Simulation summary

Formula & Space group & Case & Functional & Cell volume per atom [Å^3/atom] & observed \\
\hline
monoclinic CAsF5N2OSe2 & P21/c & - & r2SCAN+rVV10 & 14.5 & - \\
NiPt3O8 & P-3m1 & - & r2SCAN+rVV10 & 11.0 & - \\
tetragonal In4Ga2P3As3 & P-4m2 & - & SG4 & 24.7 & - \\
trigonal BaDyO6I & P312 & - & SevenNet-0 (machine-learned potential) & 17.3 & - \\
In4Ga2Te3Se3 & P3m1 & at 4 GPa & r2SCAN+D3(BJ) & 27.7 & - \\
monoclinic Ta5W2 & C2/m & biaxially strained by -0.5% in the (001) plane & r2SCAN & 17.3 & - \\
cubic CrMn2Pt & Fm-3m & - & PET-OMat-S (machine-learned potential) & 14.1 & - \\
cubic Cr3Ge & Fm-3m & biaxially strained by -0.5% in the (111) plane & PBEsol & 11.8 & - \\
Pt2Mo-type VNi2 & - & biaxially strained by +3.6% in the (001) plane & r2SCAN & 11.6 & unstrained VNi2 (Immm): volume = 11.57 Å³/atom (diffraction) \\
tetragonal Ir6SnGe & P42/mcm & - & r2SCAN & 15.1 & - \\
trigonal InBi4Se7 & P-3m1 & - & r2SCAN+rVV10 & 28.3 & - \\
orthorhombic CH4N2Te & P21212 & - & rVV10 & 14.0 & - \\